Calculated properties

HfGeO₄ (hafnium germanate) (space group P4̄m2, No. 115); PBEsol+U (remark: doubtful); reciprocal of the direction-averaged inverse hole effective mass: 1.542 mₑ
GeBiSbTe₄, ultrathin sheet, uniaxially strained by +0.75% along a shortest lattice vector; DFT (r2SCAN) (remark: doubtful: the k-points may have missed a band edge, or a crossing of bands); calculated E_g (direct): 1.111 eV
Heusler TiRu₂Al; DFT (r2SCAN); volume per atom: 13.9 Å^3/atom
CuGaAsCl (space group Cc), +1.5% uniaxial strain along [010]; DFT (PBE); calculated E_g (direct): 0.412 eV
CoNiCu (space group Fmm2, No. 42); PET-OMat-S (machine-learned potential); minimum optical phonon frequency ω_min at the Γ point (imaginary modes negative): -109.5 cm^-1
TaNb₂C₃ (space group Immm, No. 71), (001) biaxial strain, ε = -2%; PW91; mean density of states in a window of roughly ±0.2 eV centred on E_F: 0.331 states/eV per atom; ΔE vs. the undeformed cell: 18.59 meV per atom; average of the two in-plane principal stresses (tension taken as positive): -13.65 GPa
ZrSi₇C₈ (space group Pm, No. 6); DFT (PBEsol); reciprocal of the direction-averaged inverse hole effective mass: 1.072 mₑ; Hill shear modulus: 118.1 GPa; Young's modulus (Voigt–Reuss–Hill average): 297.1 GPa; VRH Poisson's ratio: 0.258; longitudinal wave velocity of the polycrystalline aggregate: 10.00 km s⁻¹
TiWO5 (space group Pmn21); DFT (PBE); volume per atom: 13.5 Å^3/atom
La₂RuAlO₆ (space group I4/m, No. 87), (001) in-plane biaxial strain of +1%, no out-of-plane cell relaxation; DFT (PBEsol); avg. NN distance r_NN: 2.028 Å; min. Al–1NN distance: 1.890 Å; distance from Al to its farthest first-shell neighbor: 1.906 Å
B₆N₅Sb (space group P6̄2m, No. 189); rev-vdW-DF2; mass per unit volume: 3.286 g/cm³; avg. NN distance r_NN: 1.543 Å; lattice parameter along the a axis: 4.741 Å; c: 6.662 Å; mean distance between the antimony site and the 3 closest atoms: 1.968 Å
Sc₃Co₂Ge₃ (space group Cmcm, No. 63), (001) biaxial strain, ε = -2%; DFT (r2SCAN); volume per atom: 15.9 Å^3/atom; vs experimental value: unstrained Sc3Co2Ge3 (Cmcm): volume 16.76 Å³/atom (diffraction)
Al₃NO₃ (space group R3̄m, No. 166), +2% [0001] uniaxial strain; AM05; calculated bandgap energy: 4.08 eV
In₆N₅P (space group Cm, No. 8); GFN1-xTB (tight binding) (remark: without LO-TO splitting); highest-frequency Γ mode without LO–TO splitting: 438 cm^-1
Rb₂Ni₃S₄ (space group Fmmm, No. 69), -1.5% [010] uniaxial strain; vdW-DF-cx; ΔE vs. the undeformed cell: 0.976 meV per atom; uniaxial stress (+ tensile, − compressive): -0.996 GPa
cubic perovskite CaNiH₃; DFT (r2SCAN); volume per atom: 8.6 Å^3/atom; vs experimental value: volume 8.96 Å³/atom (diffraction)
CoNi₂Cu₂ (space group R3m, No. 160), (0001) biaxial strain, ε = -0.5%; DFT (PBEsol); net spin moment: 0.43 μB/atom
Cu3Co5 (space group Pmm2); revTPSS; mean density of states in a window of roughly ±0.2 eV centred on E_F: 0.783 states/eV per atom; degree of spin polarisation around E_F: -57.36 %; maximum site-projected spin moment: 1.699 μB
LiNi2Sn (space group Fm-3m), +2% biaxial strain in the (110) plane; PET-OMAD-S (machine-learned potential); ΔE vs. the undeformed cell: 6.036 meV per atom; average of the two in-plane principal stresses (tension taken as positive): 3.610 GPa
Na₂NiV₂O₇ (space group P1, No. 1); PBE+U; net spin moment: 0.17 μB/atom
KV₄O₈ (space group Cm, No. 8); PBE+U; volume per atom: 11.8 Å^3/atom; vs experimental value: KV4O8 (I4/m): volume 11.13 Å³/atom (diffraction)
RuAl₂ (space group I4/mmm, No. 139), (001) biaxial strain, ε = +0.5%; optB88-vdW (remark: without LO-TO splitting); highest-frequency Γ mode without LO–TO splitting: 440 cm^-1
HfO₂ (hafnium oxide) (space group P4₂/mnm, No. 136), constrained to the TiO₂ lattice; DFT (r2SCAN); minimum optical phonon frequency ω_min at the Γ point (imaginary modes negative): -217.9 cm^-1
Nb2S5 (space group Pbam); hybrid DFT (HSE06); calculated E_g (direct): 0.953 eV
SnSc₂Se₄, ultrathin sheet; r²SCAN+rVV10 (remark: doubtful); ionisation energy: 5.49 eV